Computed values

Crystal  Symmetry  System  Theory  Result  expt.
AgUF6  Ia-3  -  r2SCAN+U  ΔHf -3.1 eV/atom  -
defect chalcopyrite CdAl2Te4  I-4  -  HSEsol  ΔHf -0.6 eV/atom  -
GeTa3Se6  P6322  nonmagnetic calculation  r²SCAN  ΔHf -0.8 eV/atom  -
Mn2F7  P-1  -  r2SCAN+rVV10  magnetization M 0.0 μ_B/atom  -
LiMnVO4  Cmcm  -  r2SCAN+U  maximum spin polarization of the current over all directions 0.0 %; maximal altermagnetic spin-splitting energy 0.00 eV; average altermagnetic spin splitting 0.000 eV; energy by which the lowest altermagnetic ordering is favored over its best non-AM competitor -2.7 meV per magnetic atom  -
BaMoO3Br2  Cm  -  r2SCAN+rVV10  ΔHf -2.2 eV/atom  -
Ag2Se  P4212  -  r2SCAN+D4  volume 22 Å3/atom  Ag2Se (P212121): volume 19.80 Å³/atom (diffraction)
CuRh2Se4  Fd-3m  -  r²SCAN  relative contribution of selenium p orbitals to the density of states at the Fermi energy 63 %  -
cubic Cs2AgSbBr6  -  -  HSE  calculated lowest direct bandgap 2.68 eV  -
YCrOSe2  C2/m  -  r²SCAN  volume 18 Å3/atom  -
Heusler Ni2TiIn  -  -  r²SCAN  incompressibility 164 GPa  -
PbLuAgF6  P-6  -  PBE0  calculated lowest direct bandgap 6.54 eV; crystal density 8.08 g/cc  -